Calculated properties

When monoclinic Cu2 Hg1 S3 Sn1 Te1 in Cm is calculated with r²SCAN+rVV10, the ΔHf is -0.3 eV atom⁻¹. When orthorhombic Ge1 S2 Se2 Sr2 in Ama2 is calculated with r²SCAN+rVV10, the ΔHf is -1.6 eV atom⁻¹. We ran r²SCAN on cubic O1 S3 Zn4 in P-43m and found that its ΔHf is -1.1 eV atom⁻¹. When AsSeS in P21/c is calculated with r²SCAN+D4, the ΔHf is -0.1 eV atom⁻¹. We ran r²SCAN on Li2Si2O5 in Ccc2 and found that its ΔHf is -2.8 eV atom⁻¹. In experiments on it, the formation enthalpy is -2560 kJ/mol (powder, 298.15 K, hydrofluoric acid solution calorimetry). When rhombohedral KPd2O3 (potassium palladium oxide) in R-3m is calculated with r²SCAN, the ΔHf is -0.9 eV atom⁻¹. We ran r²SCAN on antiperovskite Mg3AsN and found that its ΔHf is -0.9 eV atom⁻¹. We ran r²SCAN on trigonal Pt2InTe3 (platinum indium telluride) in P-3m1 and found that its ΔHf is -0.5 eV atom⁻¹. When tetragonal ordered ScSe0.8S0.2 in I4/m is calculated with r²SCAN, the ΔHf is -1.9 eV atom⁻¹. We ran r²SCAN on scheelite-type BaMoO4 and found that its ΔHf is -2.8 eV atom⁻¹. In the lab, it shows a formation enthalpy of -1548 kJ/mol. We ran r²SCAN on triclinic LiMoS2 (lithium molybdenum sulfide) in P-1 and found that its ΔHf is -1.1 eV atom⁻¹. When Ba3BiO in Pm-3m is calculated with r²SCAN, the ΔHf is -1.7 eV atom⁻¹. When tetragonal Ag1 In1 Po4 Zn2 in I-42m is calculated with r²SCAN, the ΔHf is -0.3 eV atom⁻¹. We ran r²SCAN on tetragonal HfCuGe2 (hafnium copper germanide) in P4/nmm and found that its ΔHf is -0.4 eV atom⁻¹. We ran r²SCAN+rVV10 on GeAsTe2 in P4/mmm and found that its ΔHf is 0.1 eV atom⁻¹. When orthorhombic Ca3Ir2Ge3 (calcium iridium germanide) in Cmcm is calculated with r²SCAN, the ΔHf is -0.7 eV atom⁻¹. We ran r²SCAN on orthorhombic ordered Mg0.4Cd0.6Te0.2S0.8 in Cmc21 and found that its ΔHf is -1.1 eV atom⁻¹. We ran r²SCAN on Sr6MgSn(BO3)6 in R-3 and found that its ΔHf is -2.9 eV atom⁻¹. When Sr5Hg2 in C2/c is calculated with GGA-PBEsol, the ΔHf is -0.3 eV atom⁻¹. When monoclinic Cu2 K1 Mg2 O12 V3 in C2/c is calculated with r²SCAN+U, the ΔHf is -2.2 eV atom⁻¹. We ran HSE06+D3 on triclinic ordered Sb2Se0.75S2.25 in P-1 and found that its ΔHf is -0.3 eV atom⁻¹. We ran HSE06 on tetragonal ordered Mg0.2Hg0.8Te in I-4 and found that its ΔHf is -0.4 eV atom⁻¹. We ran r²SCAN on tetragonal NaTl2Pb intermetallic in I4/mmm and found that its ΔHf is -0.1 eV atom⁻¹. When Ti2Co3Sn2 in P-4m2 is calculated with r²SCAN, the ΔHf is -0.3 eV atom⁻¹. When orthorhombic TaFeGe (tantalum iron germanide) in Pnma is calculated with GGA-PBEsol, the ΔHf is -0.4 eV atom⁻¹. We ran r²SCAN on MoB in I41/amd and found that its ΔHf is -0.5 eV atom⁻¹. In experiments on it, the formation enthalpy is -104 kJ/mol (at 298 K). We ran HSE06 on Ga3AlP4 in P-43m and found that its ΔHf is -0.6 eV atom⁻¹. When orthorhombic HfZr2N4 (hafnium zirconium nitride) in Pnma is calculated with r²SCAN+rVV10, the ΔHf is -1.9 eV atom⁻¹. We ran r²SCAN on hexagonal CaCuAs (calcium copper arsenide) in P63/mmc and found that its ΔHf is -0.9 eV atom⁻¹. When tetragonal TaMo2Be2 intermetallic in P4/mbm is calculated with r²SCAN, the ΔHf is -0.3 eV atom⁻¹. We ran HSE06 on monoclinic Ca1 La1 Mg1 O6 Ta1 in P21 and found that its ΔHf is -3.2 eV atom⁻¹. When Na4Cu3FeO8 in P2/m is calculated with r²SCANh, the ΔHf is -1.3 eV atom⁻¹.